{"formula": "ZrMoN", "sg": "P4/nmm", "case": "at 4 GPa", "xc": "MN15-L", "density of states N(E) averaged over approximately E_F ± 0.2 eV [states/eV per atom]": 0.389}
{"formula": "ditantalum silicide", "sg": "#164", "xc": "rVV10", "density of states N(E) averaged over approximately E_F ± 0.2 eV [states/eV per atom]": 0.417, "average Fermi velocity [10⁵ m/s]": 4.646}
{"formula": "Ni2AuAg3", "sg": "#123", "xc": "OFR2", "density of states N(E) averaged over approximately E_F ± 0.2 eV [states/eV per atom]": 0.925, "spin polarization near the Fermi level [%]": -44.11, "largest on-site spin moment [Bohr magnetons]": 0.236}
{"formula": "Cd3SnS4", "sg": "#123", "case": "keeping the Pb3SnS4 lattice", "xc": "LDA", "density of states N(E) averaged over approximately E_F ± 0.2 eV [states/eV per atom]": 0.110}
{"formula": "TaNb2CN2", "sg": "#8", "xc": "r2SCAN+SOC", "density of states N(E) averaged over approximately E_F ± 0.2 eV [states/eV per atom]": 0.455}
{"formula": "LaHfPd2", "sg": "#123", "xc": "PBEsol", "density of states N(E) averaged over approximately E_F ± 0.2 eV [states/eV per atom]": 0.918, "intraband plasma frequency ω_p (isotropic average) [eV]": 5.068, "basal-plane Drude plasma energy ħω_p [eV]": 5.479, "bare c-axis plasma frequency ω_p,c [eV]": 4.124, "ρ × λ (directional average) [10⁻¹⁶ Ω m²]": 9.824, "in-plane ρλ product [10⁻¹⁶ Ω m²]": 8.742}
{"formula": "Nb3Au2", "sg": "I4/mmm", "case": "-1.5% uniaxial strain along [100]", "xc": "BLYP", "density of states N(E) averaged over approximately E_F ± 0.2 eV [states/eV per atom]": 0.762, "energy difference ΔE with respect to the unstrained lattice [meV per atom]": 1.666, "applied uniaxial stress (σ > 0 for tension) [GPa]": -1.825}
{"formula": "Ti4CN3", "sg": "#10", "xc": "r2SCAN", "density of states N(E) averaged over approximately E_F ± 0.2 eV [states/eV per atom]": 0.335}
{"formula": "Ge3Si2C", "sg": "#119", "xc": "GFN1-xTB (tight binding)", "density of states N(E) averaged over approximately E_F ± 0.2 eV [states/eV per atom]": 0.050, "Hill shear modulus [GPa]": 40.58, "isotropic Young's modulus in the Voigt–Reuss–Hill (VRH) scheme [GPa]": 106.6, "elastic stiffness constant C11 [GPa]": 158.4, "elastic stiffness constant C12 [GPa]": 57.09, "elastic stiffness constant C13 [GPa]": 71.64}
{"formula": "Cd2Ga2O5", "sg": "#160", "case": "keeping the Cd2In2O5 lattice", "xc": "PBEsol", "density of states N(E) averaged over approximately E_F ± 0.2 eV [states/eV per atom]": 0.373}
{"formula": "VRh", "sg": "#65", "case": "+3% (100) biaxial strain", "xc": "HSE06", "density of states N(E) averaged over approximately E_F ± 0.2 eV [states/eV per atom]": 0.258, "average Fermi velocity [10⁵ m/s]": 3.634, "energy difference ΔE with respect to the unstrained lattice [meV per atom]": 33.95, "average of the two in-plane principal stresses (tension taken as positive) [GPa]": 13.08}
{"formula": "HfZr2RuN4", "sg": "#139", "xc": "TM", "density of states N(E) averaged over approximately E_F ± 0.2 eV [states/eV per atom]": 0.397}
{"formula": "TaV2SiC4", "sg": "#156", "case": "+2% (10-10) biaxial strain", "xc": "HISS", "density of states N(E) averaged over approximately E_F ± 0.2 eV [states/eV per atom]": 0.382, "energy difference ΔE with respect to the unstrained lattice [meV per atom]": 12.05, "average of the two in-plane principal stresses (tension taken as positive) [GPa]": 8.167}
{"formula": "NbRuIrCo", "sg": "#47", "xc": "WC+SOC", "density of states N(E) averaged over approximately E_F ± 0.2 eV [states/eV per atom]": 0.854, "average Fermi velocity [10⁵ m/s]": 3.950}
{"formula": "γ′-TiCo3", "xc": "rSCAN", "remark": "doubtful", "density of states N(E) averaged over approximately E_F ± 0.2 eV [states/eV per atom]": 0.847, "average Fermi velocity [10⁵ m/s]": 2.797, "spin polarization near the Fermi level [%]": -91.76, "largest on-site spin moment [Bohr magnetons]": 1.253}
{"formula": "Ba2ZnSbO6", "sg": "#225", "xc": "PBEsol", "density of states N(E) averaged over approximately E_F ± 0.2 eV [states/eV per atom]": 0.952, "Hill shear modulus [GPa]": 39.84, "isotropic Young's modulus in the Voigt–Reuss–Hill (VRH) scheme [GPa]": 107.0, "elastic stiffness constant C11 [GPa]": 143.9, "elastic stiffness constant C12 [GPa]": 98.45, "elastic stiffness constant C44 [GPa]": 58.02}
{"formula": "Mg2AuAg", "sg": "#123", "xc": "OFR2", "density of states N(E) averaged over approximately E_F ± 0.2 eV [states/eV per atom]": 0.277, "average Fermi velocity [10⁵ m/s]": 11.87, "structural energy difference relative to the Fm-3m form [meV per atom]": 13.34}
{"formula": "SrNiSi2", "sg": "#166", "xc": "HISS", "density of states N(E) averaged over approximately E_F ± 0.2 eV [states/eV per atom]": 0.236, "average Fermi velocity [10⁵ m/s]": 7.721}
{"formula": "KMoCl6", "sg": "#148", "xc": "vdW-DF", "density of states N(E) averaged over approximately E_F ± 0.2 eV [states/eV per atom]": 0.743, "spin polarization near the Fermi level [%]": 99.94, "largest on-site spin moment [Bohr magnetons]": 0.902}
{"formula": "TaZnAl", "sg": "#129", "xc": "r2SCAN+SOC", "density of states N(E) averaged over approximately E_F ± 0.2 eV [states/eV per atom]": 0.447}
{"formula": "Mn3Sn", "sg": "#221", "xc": "PBEsol", "remark": "not the ground state", "density of states N(E) averaged over approximately E_F ± 0.2 eV [states/eV per atom]": 1.383, "average Fermi velocity [10⁵ m/s]": 1.735, "spin polarization near the Fermi level [%]": 2.25, "largest on-site spin moment [Bohr magnetons]": 2.009, "measured": "Mn3Sn (P63/mmc): ordered moment 2.54 μB (single crystal, for Mn, single-crystal neutron diffraction at 300 K)"}
{"formula": "Ca2Co3Au", "sg": "#166", "case": "-2% (10-10) biaxial strain", "xc": "PBEsol+SOC", "density of states N(E) averaged over approximately E_F ± 0.2 eV [states/eV per atom]": 0.842, "largest on-site spin moment [Bohr magnetons]": 1.419, "maximum absolute site-resolved orbital moment m_orb [Bohr magnetons]": 0.096}
{"formula": "orthorhombic VIr", "xc": "PBEsol", "density of states N(E) averaged over approximately E_F ± 0.2 eV [states/eV per atom]": 0.669, "average Fermi velocity [10⁵ m/s]": 2.810, "intraband plasma frequency ω_p (isotropic average) [eV]": 3.682, "ρ × λ (directional average) [10⁻¹⁶ Ω m²]": 13.36}
{"formula": "Ta2RhPd", "sg": "P4/mmm", "xc": "LDA", "density of states N(E) averaged over approximately E_F ± 0.2 eV [states/eV per atom]": 0.753, "average Fermi velocity [10⁵ m/s]": 5.057}